formula & space group & case & theory & remark & result & experimental value \\
\hline
wurtzite SiGe & P63mc & - & PET-OMat-S (machine-learned potential) & - & Hill-averaged shear modulus G$_H$ 51.93 GPa; Hill Young's modulus E$_H$ 125.4 GPa; C11 146.5 GPa; C12 43.28 GPa; C13 23.79 GPa; C33 168.9 GPa & - \\
trigonal SiGe$_{11}$ & P3m1 & - & PET-MAD-S 1.6 (machine-learned potential) & - & Hill-averaged shear modulus G$_H$ 40.48 GPa; Hill Young's modulus E$_H$ 100.0 GPa; C11 121.4 GPa; C12 41.01 GPa; C13 24.07 GPa; C33 146.8 GPa & - \\
rhombohedral Cr$_3$PO$_7$ & R3m & - & PET-OMat-S (machine-learned potential) & - & Hill-averaged shear modulus G$_H$ 33.53 GPa; Hill Young's modulus E$_H$ 93.33 GPa; C11 168.3 GPa; C12 122.4 GPa; C13 119.6 GPa; C33 251.5 GPa & - \\
cubic Sr$_2$ZrSnO$_6$ & Fm$\bar{3}$m & cell parameters taken from Ba$_2$ZrSnO$_6$ & PBEsol & - & Hill-averaged shear modulus G$_H$ 83.36 GPa; Hill Young's modulus E$_H$ 207.5 GPa; C11 267.2 GPa; C12 69.31 GPa; C44 74.34 GPa & - \\
trigonal NbCrC & P3m1 & - & SevenNet-l3i5 (machine-learned potential) & - & Hill-averaged shear modulus G$_H$ 50.90 GPa; Hill Young's modulus E$_H$ 141.3 GPa; C11 273.9 GPa; C12 155.2 GPa; C13 180.6 GPa; C33 341.9 GPa & - \\
trigonal InGaAlP$_3$ & P3m1 & - & GFN1-xTB (tight binding) & - & Hill-averaged shear modulus G$_H$ 33.06 GPa; Hill Young's modulus E$_H$ 85.87 GPa; C11 119.1 GPa; C12 48.63 GPa; C13 42.43 GPa; C33 135.8 GPa & - \\
cubic ordered AlSb$_{0.25}$As$_{0.75}$ & P$\bar{4}$3m & - & PET-MAD-S 1.6+D3(BJ) (machine-learned potential) & - & Hill-averaged shear modulus G$_H$ 36.87 GPa; Hill Young's modulus E$_H$ 92.67 GPa; C11 96.31 GPa; C12 47.10 GPa; C44 48.35 GPa; isotropic Poisson ratio (VRH) 0.257 & - \\
Mg2Ge3O8 & P63mc & - & SevenNet-l3i5 (machine-learned potential) & - & Hill-averaged shear modulus G$_H$ 69.00 GPa; Hill Young's modulus E$_H$ 178.8 GPa; C11 301.9 GPa; C12 123.1 GPa; C13 80.19 GPa; C33 191.8 GPa & - \\
cubic TaMnCoAl & F$\bar{4}$3m & - & PBE & - & Hill-averaged shear modulus G$_H$ 124.2 GPa; Hill Young's modulus E$_H$ 311.9 GPa; C11 374.4 GPa; C12 131.8 GPa; C44 126.2 GPa & - \\
orthorhombic ordered Hf$_{0.5}$Zr$_{0.25}$Ti$_{0.25}$N & Pmm2 & - & PET-MAD-S 1.6 (machine-learned potential) & - & Hill-averaged shear modulus G$_H$ 134.4 GPa; Hill Young's modulus E$_H$ 334.9 GPa; isotropic Poisson ratio (VRH) 0.246; aggregate compressional wave velocity V$_P$ 6.286 km/s; shear sound speed (polycrystalline) 3.647 km/s; elastic Debye temperature θ$_D$ 536.2 K & - \\
rhombohedral Bi$_8$Se$_9$ & R$\bar{3}$m & - & GFN1-xTB (tight binding) & - & Hill-averaged shear modulus G$_H$ 18.55 GPa; Hill Young's modulus E$_H$ 49.89 GPa; C11 90.31 GPa; C12 40.35 GPa; C13 42.11 GPa; C33 60.59 GPa & - \\
rhombohedral WCo$_3$GeSi$_3$ & R3 & - & MACE-MPA-0 (machine-learned potential) & - & Hill-averaged shear modulus G$_H$ 89.48 GPa; Hill Young's modulus E$_H$ 233.9 GPa; C11 307.7 GPa; C12 139.8 GPa; C13 141.8 GPa; C33 362.9 GPa & - \\
fluorite-type PtIn$_2$ & - & - & MACE-MPA-0 (machine-learned potential) & - & Hill-averaged shear modulus G$_H$ 27.47 GPa; Hill Young's modulus E$_H$ 74.08 GPa; C11 109.4 GPa; C12 67.56 GPa; C44 32.94 GPa & - \\
tetragonal SmRh$_2$InBi & I4mm & - & PET-OMat-S (machine-learned potential) & - & Hill-averaged shear modulus G$_H$ 15.98 GPa; Hill Young's modulus E$_H$ 44.36 GPa; C11 75.87 GPa; C12 61.43 GPa; C13 54.46 GPa; C33 104.0 GPa & - \\
orthorhombic ordered Sc$_{0.75}$Ga$_{0.25}$N & Pmmm & - & r2SCAN & - & Hill-averaged shear modulus G$_H$ 145.4 GPa; Hill Young's modulus E$_H$ 355.9 GPa; isotropic Poisson ratio (VRH) 0.224; aggregate compressional wave velocity V$_P$ 9.089 km/s; shear sound speed (polycrystalline) 5.421 km/s & - \\
Ta3MoS6 & R3 & - & PET-OMAD-S (machine-learned potential) & - & Hill-averaged shear modulus G$_H$ 80.39 GPa; Hill Young's modulus E$_H$ 203.9 GPa; C11 201.0 GPa; C12 93.34 GPa; C13 117.4 GPa; C33 292.2 GPa & - \\
body-centered cubic Ta & - & - & PET-OMat-S (machine-learned potential) & - & Hill-averaged shear modulus G$_H$ 34.40 GPa; Hill Young's modulus E$_H$ 97.26 GPa; C11 226.2 GPa; C12 167.9 GPa; C44 38.41 GPa; isotropic Poisson ratio (VRH) 0.413 & shear modulus = 69.04 GPa (averaged experimental value referred to 0 K), Young's modulus = 186 GPa (wire), C11 = 267 GPa (bcc), C12 = 161 GPa (bcc, single crystal, 298 K), C44 = 81.8 GPa (single crystal, 298 K, adiabatic), Poisson's ratio = 0.342 (bcc, 298 K) \\
GaAl2As3 & P3m1 & - & PET-OMat-S (machine-learned potential) & - & Hill-averaged shear modulus G$_H$ 39.94 GPa; Hill Young's modulus E$_H$ 99.21 GPa & - \\
CdBeSSe & P3m1 & - & PET-MAD-S 1.6+D3(BJ) (machine-learned potential) & - & Hill-averaged shear modulus G$_H$ 25.13 GPa; Hill Young's modulus E$_H$ 66.67 GPa; C11 85.56 GPa; C12 44.00 GPa; C13 43.66 GPa; C33 164.0 GPa & - \\
wurtzite ZnS & P6$_3$mc & - & PBE & - & Hill-averaged shear modulus G$_H$ 32.39 GPa; Hill Young's modulus E$_H$ 84.00 GPa; C11 114.7 GPa; C12 51.10 GPa; C13 38.63 GPa & shear modulus = 33.3 GPa (single crystal), Young's modulus = 87.3 GPa (single crystal), C11 = 124 GPa (wurtzite (2H), single crystal, 298 K), C12 = 59 GPa (single crystal, ultrasonic), C13 = 50.9 GPa \\
W & - & - & GFN1-xTB (tight binding) & - & Hill-averaged shear modulus G$_H$ 136.3 GPa; Hill Young's modulus E$_H$ 352.7 GPa; C11 423.2 GPa; C12 216.0 GPa; C44 163.8 GPa; isotropic Poisson ratio (VRH) 0.294 & shear modulus = 150 GPa (approximate), Young's modulus = 411 GPa (bcc), C11 = 513 GPa (single crystal), C12 = 198 GPa (bcc, single crystal, 298 K), C44 = 151 GPa (bcc, single crystal, 298 K), Poisson's ratio = 0.28 (wire) \\
rhombohedral MnPtO$_3$ & R3c & - & PET-OMat-S (machine-learned potential) & - & Hill-averaged shear modulus G$_H$ 56.47 GPa; Hill Young's modulus E$_H$ 151.9 GPa; C11 266.2 GPa; C12 150.9 GPa; C13 136.0 GPa; C33 163.2 GPa & - \\
trigonal ordered Mg$_{0.25}$Zn$_{0.75}$O & P3m1 & - & MACE-MPA-0 (machine-learned potential) & - & Hill-averaged shear modulus G$_H$ 41.79 GPa; Hill Young's modulus E$_H$ 113.1 GPa; C11 192.4 GPa; C12 109.4 GPa; C13 91.51 GPa; C33 187.8 GPa & - \\
trigonal ordered In$_{0.5}$Ga$_{0.5}$Sb & P3m1 & - & PET-OMat-S+D3(BJ) (machine-learned potential) & - & Hill-averaged shear modulus G$_H$ 20.46 GPa; Hill Young's modulus E$_H$ 52.94 GPa; C11 71.01 GPa; C12 31.86 GPa; C13 22.93 GPa; C33 88.42 GPa & - \\
monoclinic Ga$_4$Sb$_3$Bi & Cm & ordered, space group Cm, 46% unlike pairs & PET-OMat-S+D3(BJ) (machine-learned potential) & - & Hill-averaged shear modulus G$_H$ 25.65 GPa; Hill Young's modulus E$_H$ 65.06 GPa; frequency of the highest optical mode at Γ in the computed cell 214.7 cm⁻¹; energy relative to the Pm ordering -0.590 meV per atom & - \\
Lu4Bi3P & Pm-3m & - & PBE & doubtful & Hill-averaged shear modulus G$_H$ 32.21 GPa; Hill Young's modulus E$_H$ 82.13 GPa; C11 142.3 GPa; C12 20.09 GPa; C44 20.35 GPa; isotropic Poisson ratio (VRH) 0.275 & - \\
orthorhombic WMoRuB$_2$ & Cmmm & - & SevenNet-l3i5 (machine-learned potential) & - & Hill-averaged shear modulus G$_H$ 98.65 GPa; Hill Young's modulus E$_H$ 269.9 GPa & - \\
GaAs & - & - & RPBE & - & Hill-averaged shear modulus G$_H$ 40.49 GPa; Hill Young's modulus E$_H$ 99.31 GPa; C44 50.99 GPa; shear sound speed (polycrystalline) 2.906 km/s; elastic Debye temperature θ$_D$ 327.4 K & shear modulus = 48.8 GPa (zincblende, isotropic polycrystal average), Young's modulus = 117 GPa, C44 = 59.4 GPa (at room temperature, on a single crystal), transverse speed of sound = 3.35 km/s (single crystal, 300 K, piezoelectrically active shear mode), Debye temperature = 344 K (zincblende, 300 K) \\
cubic GeSnO$_3$ & Pm$\bar{3}$m & - & LDA & - & Hill-averaged shear modulus G$_H$ 82.32 GPa; Hill Young's modulus E$_H$ 215.0 GPa; C11 342.5 GPa; C12 105.3 GPa; C44 64.24 GPa & - \\
trigonal ordered Zr$_{0.5}$Ti$_{0.5}$S$_2$ & P$\bar{3}$m1 & - & PBE+D3(BJ) & - & Hill-averaged shear modulus G$_H$ 31.09 GPa; Hill Young's modulus E$_H$ 74.50 GPa; C11 140.4 GPa; C12 27.55 GPa; C13 8.27 GPa; C33 50.92 GPa & - \\
trigonal ordered Hg$_{0.5}$Zn$_{0.5}$S$_{0.375}$Te$_{0.625}$ & P3m1 & - & PET-MAD-S 1.6+D3(BJ) (machine-learned potential) & - & Hill-averaged shear modulus G$_H$ 17.82 GPa; Hill Young's modulus E$_H$ 47.85 GPa; C11 70.13 GPa; C12 37.88 GPa; C13 35.71 GPa; C33 102.1 GPa & - \\
hexagonal Sr$_2$Ni$_5$Cd$_5$ & P$\bar{6}$m2 & - & SevenNet-l3i5 (machine-learned potential) & - & Hill-averaged shear modulus G$_H$ 21.69 GPa; Hill Young's modulus E$_H$ 58.32 GPa; C11 78.05 GPa; C12 42.96 GPa; C13 54.45 GPa; C33 124.8 GPa & - \\